crystal	space group	system	method	remark	top optical phonon [cm-1]	experiment
wurtzite zinc telluride	P6₃mc	-	r2SCAN meta-GGA	doubtful; without LO-TO splitting	180	ZnTe (zinc blende, F-43m): highest zone-centre phonon = 177 cm⁻¹ (single crystal, 300 K, off-resonance Raman)
Al₃InN₄	Pm3̄m	at a pressure of 9 GPa	DFT-LDA	without LO-TO splitting	794	-
Sc₂AlN₃	P3̄m1	uniaxially strained by +1.6% along [0001]	CHGNet 0.3.0+D3(BJ) (machine-learned potential)	without LO-TO splitting	638	-
TaRuCoAl	P4mm	-	GGA-PBEsol	without LO-TO splitting	374	-
MoZrSe4	P-6m2	-2% biaxial strain in the (0001) plane	rev-vdW-DF2	without LO-TO splitting	327	-
LaSi₂TaO₈	I4̄m2	-	SevenNet-l3i5 (machine-learned potential)	without LO-TO splitting	1021	-
Ba₂HfSi₂O₈	P4bm	-	MACE-MPA-0 (machine-learned potential)	without LO-TO splitting	1017	-
Y₂InN₃	P3̄m1	at a pressure of 10 GPa	PBE+D3(BJ)-ATM	without LO-TO splitting	596	-
B₃P₂As	I4̄m2	-	r2SCAN meta-GGA	without LO-TO splitting	793	-
SiGe	Pmma	-	PET-OMAD-S (machine-learned potential)	without LO-TO splitting	477	Si0.5Ge0.5 (diamond-type random alloy, Fd-3m): highest zone-centre phonon = 490 cm⁻¹ (film, 300 K, Raman scattering)
Pb₆S₅Se	P2/m	-	SevenNet-0 (machine-learned potential)	without LO-TO splitting	224	-
Ti₃Ta₃Al₂C₄	P3̄m1	-	MACE-MPA-0 (machine-learned potential)	without LO-TO splitting	664	-
indium nitride (InN)	-	biaxial ε∥ = +1%, (101̄0) plane	SevenNet-l3i5+D3(BJ) (machine-learned potential)	without LO-TO splitting	559	InN (F-43m): highest zone-centre phonon = 457 cm⁻¹ (film, Raman scattering)
Cd₄ZnO₅	R3̄m	-	SevenNet-0 (machine-learned potential)	without LO-TO splitting	426	-
α-germanium telluride	-	biaxial ε∥ = -0.8%, (112̄0) plane	GGA-PBEsol	without LO-TO splitting	121	unstrained GeTe (rhombohedral, R3m): highest zone-centre phonon = 122 cm⁻¹ (A1 mode, Raman)
TiSi₄C₅	R3m	-	GFN1-xTB (tight binding)	without LO-TO splitting	796	-
InGaPAs	Pmm2	biaxial ε∥ = +1.5%, (001) plane	GGA-PBE	without LO-TO splitting	299	-
titanium orthosilicate (TiSiO₄)	Cmmm	-	MACE-MPA-0 (machine-learned potential)	without LO-TO splitting	833	-
wurtzite AlN	P63mc	-0.8% uniaxial strain along [0001]	GGA-PBE	without LO-TO splitting	712	AlN (F-43m): highest zone-centre phonon = 646 cm⁻¹ (film, infrared spectroscopic ellipsometry)
PbSi2C3	P3m1	at 6 GPa	GGA-PBE	without LO-TO splitting	901	-
2H-ScCuO₂	P6₃/mmc	biaxial ε∥ = -1.6%, (0001) plane	GGA-PBE	without LO-TO splitting	715	-
TiSnTe4	P2/m	-	PBE+D3(BJ)	without LO-TO splitting	247	-
Ag₂Cd	I4/mmm	-	GGA-PBEsol	without LO-TO splitting	138	-
Au₂InAl₃	Fmm2	-	MACE-MPA-0 (machine-learned potential)	without LO-TO splitting	256	-